Computed values

GFN1-xTB (tight binding) run on CaTi2O4 in Cmcm, +1% biaxial strain in the (001) plane, other dimensions held finished: theoretical band-gap energy = 0.0 eV
DFT-PBEsol run on CrCo3Sb4 in P-3m1, #164, spins 120° spiral finished: net magnetization = 0.0 μB/atom
PET-OMat-S (machine-learned potential) run on Ni3Au2AgSn2 in Amm2, #38 finished: shear modulus (VRH average) = 23.04 GPa, Hill-averaged Young's modulus = 64.57 GPa, νH = 0.401, longitudinal wave velocity of the polycrystalline aggregate = 3.460 km/s, vt (polycrystal) = 1.406 km/s, Debye temperature from elastic constants = 186.9 K
DFT-PBEsol run on MnGa2S2Se2 in P1, #1 finished: lowest optical phonon frequency at Γ (imaginary shown as negative) = 80.27 1/cm
DD-r2SCANH run on BiAlO3 in Pcca, #54 finished: theoretical smallest valence-to-conduction band gap at the same k-point = 4.321 eV
DFT-r2SCAN run on Ta4VB6 in Cmmm finished: near-Fermi-level density of states (DOS, window half-width ≈ 0.4 eV) = 0.293 states/eV per atom
optB86b-vdW run on FeSe4 in C2/m, #12 (remark: doubtful: it includes the strain energy of another functional's geometry) finished: E_f = -0.2 eV/atom
EAM (force field) run on Co8Pt3 in C2/m, #12 finished: K0 = 199 GPa
DFT-PBEsol run on Sc6FeAg2 in Amm2, #38 finished: E_f = -0.1 eV/atom
PET-OMat-S+D3(BJ) (machine-learned potential) run on ordered Rb1.5KLi0.5Sb in R-3m, #166 finished: single-crystal elastic constant C44 = 3.75 GPa, νH = 0.280, longitudinal wave velocity of the polycrystalline aggregate = 2.679 km/s, vt (polycrystal) = 1.480 km/s, Debye temperature from elastic constants = 145.9 K
DFT-r2SCAN run on ordered Ga0.8Al0.2As in I-4, #82, +1% biaxial strain in the (001) plane finished: conduction-band effective mass = 0.07 mₑ
LC-ωPBE run on diaboleite (H4Pb2CuO4Cl2) finished: maximum local spin moment = 0.740 Bohr magnetons, median energy of optical excitations = 15.81 eV
AM05 run on Li3RhO4 in I4/mmm finished: near-Fermi-level density of states (DOS, window half-width ≈ 0.2 eV) = 0.594 states/eV per atom, spin polarization near the Fermi level = 72.20 %, maximum local spin moment = 0.916 Bohr magnetons
DFT-PBEsol run on CuZnO2 in P3m1 finished: near-Fermi-level density of states (DOS, window half-width ≈ 0.2 eV) = 0.666 states/eV per atom, average Fermi velocity = 2.192 10⁵ m/s
EAM (force field) run on TiAu4 in Pnma, #62 finished: K0 = 149 GPa
DFT-r2SCAN run on ScB4N5 in I-4, #82 (remark: doubtful) finished: conduction-band effective mass = 0.81 mₑ
DFT-r2SCAN run on Ti3VC2P2 in P-3m1, #164, +3.6% uniaxial strain along [0001] finished: mean strain normal to the load axis = -1.108 %
HSE06+D3 run on CS2 in P4_2/mnm, #136, at 6 GPa (remark: without LO-TO splitting) finished: highest phonon wavenumber at q = 0 (without LO–TO splitting) = 1556 1/cm [experimental value: CS2 (Cmce) at ambient pressure: highest zone-centre phonon = 1530 cm⁻¹ (ATR infrared)]
DFT (LDA) run on Kr in Fm-3m, #225, at 1.5 GPa finished: theoretical band-gap energy = 6.8 eV [experimental value: Kr (solid, Fm-3m) at ambient pressure: band gap = 11.7 eV (from Wannier series limit, n=2 and 3 lines, optical exciton series)]
WC run on ordered Mg0.5Zn0.5S0.5Se0.5 in P6_3mc, #186 finished: theoretical band-gap energy = 1.9 eV
DFT-PBEsol run on FeIr4 in C2/m, #12 finished: near-Fermi-level density of states (DOS, window half-width ≈ 0.4 eV) = 0.964 states/eV per atom, shear modulus (VRH average) = 196.7 GPa, Hill-averaged Young's modulus = 491.7 GPa, maximum local spin moment = 2.384 Bohr magnetons, νH = 0.250, longitudinal wave velocity of the polycrystalline aggregate = 5.395 km/s
DFT-r2SCAN run on Pb3Ni2O5 in Cmmm, #65 finished: near-Fermi-level density of states (DOS, window half-width ≈ 0.2 eV) = 0.320 states/eV per atom, maximum local spin moment = 0.296 Bohr magnetons
PET-OMat-S (machine-learned potential) run on Mo3Al4 in I4/mmm finished: E_f = -0.2 eV/atom
MACE-MPA-0 (machine-learned potential) run on RbVBr3 in P6_3/mmc, #194, -1.5% uniaxial strain along [1-100] finished: mean atomic volume = 33 Å³ per atom [experimental value: unstrained RbVBr3 (P63/mmc): volume = 29.85 Å³/atom (diffraction)]